{"formula": "CsZnAs", "sg": "C2/m", "xc": "HSE06", "calculated least direct gap [eV]": 1.77}
{"formula": "ZrBe2", "sg": "P63/mmc", "xc": "r²SCAN", "energy above competing phases [meV/atom]": 18, "states at Fermi level [per eV per atom]": 0.25}
{"formula": "LaIrSi2", "sg": "Cmcm", "xc": "r²SCAN", "lowest plasma frequency of any direction [eV]": 2.27, "highest plasma frequency of any direction [eV]": 5.64, "root-mean-square Fermi velocity [10⁵ m/s]": 5.70, "resistivity times mean free path [10⁻¹⁶ Ω m²]": 14.8, "resistivity times mean free path, along the best axis [10⁻¹⁶ Ω m²]": 9.8, "resistivity times mean free path, along the worst axis [10⁻¹⁶ Ω m²]": 46.4}
{"formula": "KCuSe", "sg": "P63/mmc", "xc": "DD-RSH-CAM with spin-orbit coupling", "calculated band gap [eV]": 2.0}
{"formula": "K2(IO3)(NO3)", "sg": "R3", "xc": "r²SCAN", "volume [Å³ per atom]": 18}
{"formula": "Mg2Ir3Ge", "sg": "P63/mmc", "xc": "anisotropic Eliashberg theory in PBEsol", "superconducting temperature by anisotropic Eliashberg theory [K]": 10.4}
{"formula": "BaIrSi", "sg": "P213", "xc": "r²SCAN", "shear modulus [GPa]": 19, "Young's modulus [GPa]": 54}
{"formula": "Ti2SiC MAX phase", "xc": "PBEsol", "logarithmic mean energy of the phonons that couple [meV]": 30.3, "product of λ and the phonons' mean square energy [meV²]": 462}
{"formula": "CsNaPdSb2", "sg": "Cmcm", "xc": "r²SCAN+rVV10", "density [g/cm³]": 5.36, "energy above competing phases [meV/atom]": 6, "cohesive energy [eV/atom]": 2.95}
{"formula": "Nb6AlTe", "sg": "F4132", "xc": "r²SCAN", "calculated band gap [eV]": 0.0}
{"formula": "KNaSiF6", "sg": "R3", "xc": "r²SCAN", "volume [Å³ per atom]": 14, "measured": "KNaSiF6 (Pnma): volume = 13.94 Å³/atom (diffraction)"}
{"formula": "NaLiZnCl4", "sg": "Pna21", "xc": "r²SCAN+rVV10", "largest coupling of a longitudinal thickness vibration [%]": 18.0, "largest longitudinal piezoelectric stress coefficient [C/m²]": 0.47, "largest transverse coefficient e31,f of a clamped film [C/m²]": 0.55, "largest harvesting figure e31,f²/ε [GPa]": 5.9, "largest coupling of a shear thickness vibration [%]": 32.8}
{"formula": "ordered GeTe0.5Se0.5", "sg": "R3m", "xc": "r²SCAN with independent particles and G0W0's gap, where absorption reaches 1 per μm", "remark": "by direct transitions alone, 0.17 eV above the indirect gap", "photon energy at which absorption reaches 1 per μm [eV]": 0.95}
{"formula": "NiCrF6", "sg": "R-3", "xc": "r²SCAN+U", "formation energy [eV per atom]": -2.5}
{"formula": "CaTc2P2", "sg": "I4/mmm", "xc": "PET-OMat, harmonic (on a structure that the potential relaxed and DFT didn't)", "lowest optical phonon at Γ (negative if imaginary) by a learned potential [cm⁻¹]": 155, "highest phonon at Γ without the LO shift by a learned potential [cm⁻¹]": 366, "lowest phonon among the waves that double the cell (negative if imaginary) by a learned potential [cm⁻¹]": 78, "most imaginary phonon (negative, or 0 if there is none) by a learned potential [cm⁻¹]": 0, "top of the phonon spectrum by a learned potential [cm⁻¹]": 378, "mean phonon frequency by a learned potential [cm⁻¹]": 233}
{"formula": "beta-ScO(OH)", "xc": "r²SCAN, of the electrons alone, at long wavelengths", "refractive index": 1.953, "birefringence": 0.059}
{"formula": "CsTiF5", "sg": "P4/mmm", "xc": "PBEsol", "remark": "without LO-TO splitting", "highest zone-center phonon [cm⁻¹]": 608}
{"formula": "CsAuSe2", "sg": "P4/mbm", "xc": "r²SCAN with spin-orbit coupling", "band gap with spin-orbit coupling in r2SCAN [eV]": 1.06}
{"formula": "delafossite AgCoO2", "sg": "R-3m", "xc": "r²SCAN+U", "calculated band gap [eV]": 1.7}
{"formula": "Li2SeCl6", "sg": "P312", "xc": "LDA", "depth of absorption at 30.4 nm by TDDFT [nm]": 306.3, "depth of absorption at 58.4 nm by TDDFT [nm]": 10.4, "reflectance at 30.4 nm by TDDFT [%]": 0.34, "reflectance at 58.4 nm by TDDFT [%]": 11.0, "depth of absorption at 30.4 nm over that at 58.4 nm": 29.5}
{"formula": "Ba3Ge3H2", "sg": "C2/m", "case": "wavelength: 633, thickness: 10", "xc": "r²SCAN+rVV10", "least plasma energy over polarisations [eV]": 0.17, "width of the clear window above the lowest plasmon [eV]": 0.00, "reflectance at 633 nm [%]": 29, "plasmonic quality −ε1/ε2 at 633 nm": 0.00, "lightness L*": 64, "redness a*": -2}
{"formula": "LiScPt2", "sg": "Fm-3m", "xc": "PBEsol", "volume [Å³ per atom]": 15}
{"formula": "CdCN2", "sg": "R-3m", "xc": "HSE06, on the structure from r²SCAN", "electronic permittivity in HSE06": 3.99}
{"formula": "Be2Ti3N4", "sg": "R-3m", "xc": "PBE", "volume [Å³ per atom]": 9}
{"formula": "Ba2AsBr", "sg": "R-3m", "xc": "r²SCAN+rVV10", "electron effective mass [electron masses]": 0.45}
{"formula": "NaBP2O7", "sg": "P2/c", "xc": "HSE06, on the structure from r²SCAN+rVV10, of the electrons alone, at long wavelengths", "refractive index in HSE06": 1.450, "birefringence in HSE06": 0.041}
{"formula": "HgGe", "sg": "R-3m", "xc": "r²SCAN+rVV10", "volume [Å³ per atom]": 29}
{"formula": "La3PbH", "sg": "Pm-3m", "xc": "linear response in PBEsol", "electron-phonon coupling λ": 1.67}
{"formula": "BaHgSiTe4", "sg": "I-4", "xc": "DD-RSH-CAM with spin-orbit coupling", "calculated band gap [eV]": 1.0}
{"formula": "Li4Pt3Si", "sg": "R32", "xc": "r²SCAN+rVV10", "spin polarisation of the current, negative for the minority spin [%]": 0.0, "root-mean-square Fermi velocity [10⁵ m/s]": 4.30, "lowest plasma frequency of any direction [eV]": 3.10, "resistivity times mean free path [10⁻¹⁶ Ω m²]": 25.1, "resistivity times mean free path, along the best axis [10⁻¹⁶ Ω m²]": 23.4, "resistivity times mean free path, along the worst axis [10⁻¹⁶ Ω m²]": 26.0}
{"formula": "IrSb2", "sg": "P21/c", "xc": "r²SCAN", "magnetic moment [μB per atom]": 0.0}
{"formula": "Ti6OsGe", "sg": "Pm-3", "xc": "r²SCAN", "volume [Å³ per atom]": 16}